When chalcopyrite CuBS2 is calculated with Boltzmann equation in r2SCAN, the off-diagonal fraction κ_OD/κ_L at 300 K (BTE, r2SCAN) is 1.93 %, the max-to-min anisotropy ratio of the phonon thermal conductivity at 300 K from r²SCAN BTE calculations is 1.16, the lowest directional κ_L at 300 K (r2SCAN) is 11.0 W/(m·K), the average frequency-normalised phonon linewidth at 300 K (Boltzmann transport, r2SCAN) is 1.60 % and the directionally averaged lattice thermal conductivity κ_L at 300 K from the r2SCAN phonon BTE is 11.60 W/(m·K). We ran Boltzmann equation in r2SCAN+rVV10 on HgInAlSe4 (I-4) and found that its off-diagonal fraction κ_OD/κ_L at 300 K (BTE, r2SCAN) is 3.44 %, its max-to-min anisotropy ratio of the phonon thermal conductivity at 300 K from r²SCAN BTE calculations is 1.04, its worst-direction phonon thermal conductivity k_ph at 300 K (Boltzmann transport, r2SCAN) is 1.70 W/(m·K), its average frequency-normalised phonon linewidth at 300 K (Boltzmann transport, r2SCAN) is 2.03 % and its directionally averaged lattice thermal conductivity κ_L at 300 K from the r2SCAN phonon BTE is 1.75 W/(m·K). We ran Boltzmann equation in r2SCAN on Sb2 Zn1 (Pbca) and found that its off-diagonal fraction κ_OD/κ_L at 300 K (BTE, r2SCAN) is 2.60 %, its max-to-min anisotropy ratio of the phonon thermal conductivity at 300 K from r²SCAN BTE calculations is 1.66, its worst-direction phonon thermal conductivity k_ph at 300 K (Boltzmann transport, r2SCAN) is 5.03 W/(m·K), its average frequency-normalised phonon linewidth at 300 K (Boltzmann transport, r2SCAN) is 0.91 % and its directionally averaged lattice thermal conductivity κ_L at 300 K from the r2SCAN phonon BTE is 6.45 W/(m·K). We ran Boltzmann equation in r2SCAN+rVV10 on As3 P1 Sn2 Zn2 (C2) and found that its off-diagonal fraction κ_OD/κ_L at 300 K (BTE, r2SCAN) is 0.54 %, its max-to-min anisotropy ratio of the phonon thermal conductivity at 300 K from r²SCAN BTE calculations is 1.11, its worst-direction phonon thermal conductivity k_ph at 300 K (Boltzmann transport, r2SCAN) is 17.53 W/(m·K), its average frequency-normalised phonon linewidth at 300 K (Boltzmann transport, r2SCAN) is 1.05 % and its average κ_lat (r2SCAN+vdW, 300 K) is 18.6 W/(m·K). In experiments on ZnSnP0.5As1.5 (alloy, I-42d), the thermal conductivity is 2.8 W/(m K) (300 K, flash thermal diffusivity). When Bi2 Ge2 Mg7 (P-4m2) is calculated with Boltzmann equation in r2SCAN, the off-diagonal fraction κ_OD/κ_L at 300 K (BTE, r2SCAN) is 9.05 %, the max-to-min anisotropy ratio of the phonon thermal conductivity at 300 K from r²SCAN BTE calculations is 2.49, the worst-direction phonon thermal conductivity k_ph at 300 K (Boltzmann transport, r2SCAN) is 1.18 W/(m·K), the average frequency-normalised phonon linewidth at 300 K (Boltzmann transport, r2SCAN) is 2.21 % and the orientationally averaged κ_lat at 300 K from r2SCAN is 2.35 W/(m·K). When F1 N1 Sn2 Sr6 (Fm-3m) is calculated with Boltzmann equation in r2SCAN+rVV10, the off-diagonal fraction κ_OD/κ_L at 300 K (BTE, r2SCAN) is 9.29 %, the max-to-min anisotropy ratio of the phonon thermal conductivity at 300 K from r²SCAN BTE calculations is 1.00, the worst-direction phonon thermal conductivity k_ph at 300 K (Boltzmann transport, r2SCAN) is 1.72 W/(m·K), the average frequency-normalised phonon linewidth at 300 K (Boltzmann transport, r2SCAN) is 4.07 % and the average κ_lat (r2SCAN+vdW, 300 K) is 1.7 W/(m·K). We ran Boltzmann equation in r2SCAN on N2 O5 Zr4 (I4cm) and found that its off-diagonal fraction κ_OD/κ_L at 300 K (BTE, r2SCAN) is 16.42 %, its max-to-min anisotropy ratio of the phonon thermal conductivity at 300 K from r²SCAN BTE calculations is 1.08, its worst-direction phonon thermal conductivity k_ph at 300 K (Boltzmann transport, r2SCAN) is 6.56 W/(m·K), its r2SCAN average phonon linewidth-to-frequency ratio at 300 K is 2.7 % and its orientationally averaged κ_lat at 300 K from r2SCAN is 6.73 W/(m·K). When β-NaFeO2-type ZnGeN2 is calculated with Boltzmann equation in r2SCAN, the off-diagonal fraction κ_OD/κ_L at 300 K (BTE, r2SCAN) is 0.33 %, the max-to-min anisotropy ratio of the phonon thermal conductivity at 300 K from r²SCAN BTE calculations is 1.07, the worst-direction phonon thermal conductivity k_ph at 300 K (Boltzmann transport, r2SCAN) is 60.82 W/(m·K), the average frequency-normalised phonon linewidth at 300 K (Boltzmann transport, r2SCAN) is 0.72 %, the directionally averaged lattice thermal conductivity κ_L at 300 K from the r2SCAN phonon BTE is 62.98 W/(m·K) and the r2SCAN orientationally averaged lattice thermal conductivity κ_lat for 20 nm grains at 300 K is 6.8 W/(m·K).